Simulation summary

The (100) face of La1 Pd2 Sb2 in P4/nmm (4.6 Å thick film) was studied in PBEsol, where its density of electronic states g(E) within roughly 0.2 eV on either side of the Fermi level equals 0.560 states/eV per atom.
Within PBEsol, the (10-10) surface of Hf2CO in R-3m (3.7 Å film) is found to have a WF of 3.77 eV.
A Zn-on-Li substitution (site 1 of 3) in Li2 Mg1 Si1 in P-43m (1 of 16 replaced) was studied in WC (remark: doubtful: it includes the strain energy of another functional's geometry), where its substitutional energy equals 0.77 eV.
A neutral Ti vacancy in TiTaAl6 in Cmmm (32-atom cell) was studied in r2SCAN, where its density of electronic states g(E) within roughly 0.4 eV on either side of the Fermi level equals 0.271 states/eV per atom.
Within HSE06@PBE, Mg1 S2 Zn1 in R3m is found to have a theoretical bandgap of 3.61 eV.
A Si-on-Ge substitution (site 2 of 2) in Ge2 Hf1 O8 Zr1 in I-4 (1 of 4 replaced) was studied in HSE06@PBE, where its theoretical largest Eg near the Fermi energy equals 5.969 eV and its theoretical energy of the lowest unoccupied state relative to the highest occupied state equals 5.969 eV.
Hf1 Nb1 O8 Ti1 Zr1 in P2 was studied in r2SCAN, where its density of electronic states g(E) within roughly 0.4 eV on either side of the Fermi level equals 0.242 states/eV per atom, its spin polarization near the Fermi level equals 77.20 % and its maximum local spin moment equals 0.551 Bohr magnetons.
A neutral Sb vacancy in half-Heusler ScNiSb in F-43m (48-atom cell, from the pure elements) was studied in r2SCAN, where its E_f equals 5.34 eV.
Within LDA, the neutral F vacancy in Ca1 Cr1 F4 in I4/mcm (vs. pure elements, 24 atoms/cell) (remark: doubtful: it includes the strain energy of another functional's geometry) is found to have an E_f of 6.15 eV.
Within PBEsol, the (110) face of Al1 As2 Ga1 in Pmn21 (3.6 Å thick film) is found to have a surface energy of 0.96 J/m2.
Within PBEsol+D3(BJ), the (11-20) face of potassium bismuth disulfide in R-3m (6.2 Å thick film) is found to have an electron affinity of 3.39 eV.
B2 ZrRu in Pm-3m was studied in PBEsol, where its formation energy from the elements equals -0.64 eV atom⁻¹. In experiments on ZrRu (Pm-3m), the formation enthalpy is -137 kJ/mol (calorimetry).
gallium orthoniobate in I-4m2 was studied in PBEsol, where its V/N equals 12.2 Å³ per atom. Experiment gives GaNbO4 (C2) a volume of 12.59 Å³/atom (diffraction).
The (010) face of dinickel germanide in Pnma (5.8 Å thick film) was studied in PBE, where its theoretical bandgap equals 0.00 eV.
Within PBE, the (010) face of La1 Na1 Ni2 O4 in Amm2 (7.3 Å thick film) (remark: doubtful) is found to have a density of electronic states g(E) within roughly 0.2 eV on either side of the Fermi level of 0.316 states/eV per atom and a maximum local spin moment of 0.529 Bohr magnetons.
Within PBE+D3(BJ), Ga3 Se1 Te2 in Cm is found to have an electron band mass of 0.20 m0.
Within PBE+D3(BJ), Sn4S7Se in Cm is found to have an average interlayer distance d of 5.839 Å.
Cd1 S1 Se2 Zn2 in Cm was studied in PET-OMAD-S (machine-learned potential), where its isotropic shear modulus μ (Hill approximation) equals 24.05 GPa, its Hill-averaged Young's modulus equals 63.84 GPa, its VRH Poisson's ratio equals 0.327, its polycrystalline longitudinal sound velocity equals 4.237 km s⁻¹, its transverse elastic wave velocity in the polycrystal equals 2.147 km s⁻¹ and its Debye temperature from elastic constants equals 252.0 K.
Within r²SCAN+D3(BJ), ThSiO4 in I41/amd is found to have a V/N of 13.4 Å³ per atom. When it is measured, the volume is 13.45 Å³/atom (diffraction).
A 2D form of sodium tetrachlorobismuthate was studied in PBEsol, where its theoretical bandgap equals 2.79 eV.
Within SevenNet-0 (machine-learned potential), Al3 As6 B2 Ga1 in P31m is found to have a formation energy from the elements of -0.16 eV atom⁻¹.
The neutral Re vacancy in C1 Re2 in P63/mmc (calculated in a cell of 24 atoms) was studied in PBEsol, where its density of electronic states g(E) within roughly 0.4 eV on either side of the Fermi level equals 0.379 states/eV per atom.
Within PBEsol, neutral antisite Al on the P sublattice in Al3 As3 Ga1 P1 in Pm (calculated in a cell of 32 atoms) is found to have an average outward displacement of the defect's nearest neighbors of 0.155 Å and a maximum host-atom displacement Δr_max of 0.204 Å.
Within PBEsol, the (110) face of orthorhombic tridymite (silicon dioxide) in C2221 (13.0 Å thick film) is found to have an ionization potential of 6.97 eV. As measured, SiO2 (amorphous) has an ionisation energy of 9.4 eV.